Calculated properties

[rigid-ion Morse (force field)] magnesium metasilicate ilmenite, +2% [0001] uniaxial strain (remark: without LO-TO splitting): highest optical phonon frequency at Γ = 902 1/cm [measured: unstrained MgSiO3 (R-3): highest zone-centre phonon = 802 cm⁻¹ (powder, 293 K, Raman spectroscopy)]
[PBE] TaSbO5 (space group Cmcm, No. 63) (remark: without LO-TO splitting): highest optical phonon frequency at Γ = 941 1/cm
[PET-OMat-S (machine-learned potential)] Co2NiAl (space group C2/m, No. 12) (remark: without LO-TO splitting): highest optical phonon frequency at Γ = 343 1/cm
[PBEsol] barium tellurite (space group P2_1/m, No. 11) (remark: without LO-TO splitting): highest optical phonon frequency at Γ = 728 1/cm [measured: highest zone-centre phonon = 750 cm⁻¹ (infrared absorption)]